We ran MACE-MPA-0 (machine-learned potential) on Mg$_2$TiSiO$_6$ (R3) and found that its mean atomic volume is 10 Å3/atom. When Mg$_2$CdZnS$_4$ (Pm) is calculated with GGA-PBEsol, the mean atomic volume is 22 Å3/atom. We ran r2SCAN+rVV10 on sodium sulfide (Fm-3m) (external pressure of 4 GPa) and found that its mean atomic volume is 21 Å3/atom. In experiments on Na2S (Fm-3m) at ambient pressure, the volume is 23.39 Å³/atom (diffraction). We ran SevenNet-l3i5 (machine-learned potential) on LaPb2TaO6 (Amm2) and found that its mean atomic volume is 19 Å3/atom. We ran PBE+D3(BJ) on Hf$_3$S$_4$Se$_2$ (P-3m1) (+1.5% biaxial strain parallel to (0001)) and found that its mean atomic volume is 23 Å3/atom. We ran PET-OMat-S (machine-learned potential) on CsLiCu$_2$Cl$_6$ (I-4m2) (external pressure of 1.5 GPa) and found that its mean atomic volume is 23 Å3/atom. When Zn$_2$Sn$_2$P$_3$As (C2) (+2% biaxial strain parallel to (010)) is calculated with PET-MAD-S 1.6 (machine-learned potential), the mean atomic volume is 24 Å3/atom. We ran PET-OMat-S (machine-learned potential) on CdHg$_5$Te$_6$ (Pm) and found that its mean atomic volume is 37 Å3/atom. When HfWN$_2$ (P-6) (-1.5% biaxial strain parallel to (0001)) is calculated with GGA-PBE, the mean atomic volume is 11 Å3/atom. When MgMnPtO4 (Imma) is calculated with PBE+U, the mean atomic volume is 12 Å3/atom. We ran TPSS on delta-HAlO$_2$ (Pmn2$_1$) (external pressure of 10 GPa) and found that its mean atomic volume is 7 Å3/atom. When HAlO2 (Pmn21) at ambient pressure is measured, the volume is 7.05 Å³/atom (diffraction). We ran RPBE on calcite-type scandium borate and found that its mean atomic volume is 11 Å3/atom. In the lab, ScBO3 (R-3c) shows a volume of 9.93 Å³/atom (diffraction). When C49 titanium disilicide (+0.5% biaxial strain parallel to (010)) is calculated with GGA-PBE, the mean atomic volume is 14 Å3/atom. In the lab, unstrained TiSi2 (Fddd) shows a volume of 14.14 Å³/atom (diffraction). We ran GGA-PBEsol on w-BN (P63mc) (+1.5% biaxial strain in the (0001) plane) and found that its mean atomic volume is 6 Å3/atom. Experimentally, unstrained BN (F-43m) has a volume of 5.91 Å³/atom (diffraction). When Mg$_5$S$_3$Se$_2$ (R3m) is calculated with PET-MAD-S 1.6 (machine-learned potential), the mean atomic volume is 24 Å3/atom. We ran GGA-PBE on B$_2$NAs (R3m) and found that its mean atomic volume is 10 Å3/atom. When KNaNiF$_4$ (Fmm2) (+2% biaxial strain parallel to (110)) is calculated with r²SCAN, the mean atomic volume is 14 Å3/atom. When ThOs2B2 (Fddd) (+0.5% biaxial strain in the (010) plane) is calculated with SevenNet-l3i5 (machine-learned potential), the mean atomic volume is 15 Å3/atom. We ran LDA on InGaAl2Se6 (Cm) (+1.2% biaxial strain in the (001) plane) and found that its mean atomic volume is 27 Å3/atom. When HfPtS4 (P2/m) is calculated with SevenNet-0+D3(BJ) (machine-learned potential), the mean atomic volume is 19 Å3/atom. When HfSn$_3$O$_8$ (P2/m) (+2.4% biaxial strain parallel to (001)) is calculated with GGA-PBE, the mean atomic volume is 13 Å3/atom. When CSi6 (R3m) is calculated with CHGNet 0.3.0 (machine-learned potential) (remark: doubtful: it relaxed to a cell whose proportions differ from the given one's by over 8%), the mean atomic volume is 16 Å3/atom. We ran rigid-ion Morse (force field) on SnGeO$_4$ (Cmmm) (+1% biaxial strain parallel to (001)) and found that its mean atomic volume is 11 Å3/atom. We ran EAM (force field) on Ta$_2$W$_2$Mo (I4mm) and found that its mean atomic volume is 17 Å3/atom.